* Pt6GaSb (P4/mmm): PET-OMAD-S (machine-learned potential) lowest q = 0 optical phonon frequency ν_opt (minus sign if imaginary) 58.48 cm^-1
* layered LiCoO2, +0.5% uniaxial strain parallel to [0001]: PET-OMAD-S (machine-learned potential) volume 7.9 Å³ per atom [experimental value: unstrained LiCoO2 (R-3m): volume 8.06 Å³/atom (diffraction)]